At the GFN1-xTB (tight binding) level, Sn6SiGe3 (space group Imm2) (at 2 GPa) shows a volume of 28.3 Å³ per atom.

According to PET-OMat-S (machine-learned potential), Ti6PdIn (space group Pm-3) (pressure: 1.5 GPa) has a volume of 16.9 Å³ per atom.

According to DFT-LDA, K2NiF4-type Ba2SnO4 (uniaxial [110] strain of +2%) has a volume of 16.0 Å³ per atom. In the lab, unstrained Ba2SnO4 (I4/mmm) shows a volume of 16.17 Å³/atom (diffraction).

According to r2SCAN meta-GGA, MnCo7 (space group Fm-3m) (at 9 GPa) has a total magnetic moment per atom of 1.94 μB/atom.

According to DFT (PBEsol), Ag2HgGeS4 (space group I-42m) (remark: without LO-TO splitting) has a highest Γ-point phonon frequency of 369 cm^-1.

According to r2SCAN meta-GGA, Mo2AlCo5 (space group Amm2) (remark: doubtful) has a N(E) within ~0.2 eV of E_F of 0.680 states/eV per atom, a degree of spin polarisation around E_F of 19.85 % and a maximum spin magnetic moment on a single atom of 1.111 μ_B.

At the r2SCAN meta-GGA level, Fr2KInCl6 (space group Fm-3m) shows a volume of 33.4 Å³ per atom.

At the r2SCAN+D3(BJ) level, C14H8ClNO2 (space group P2_12_12_1) (pressure: 1.5 GPa) shows a wavenumber of the lowest-lying optical phonon at the Brillouin zone centre (negative if imaginary) of 26.84 cm^-1.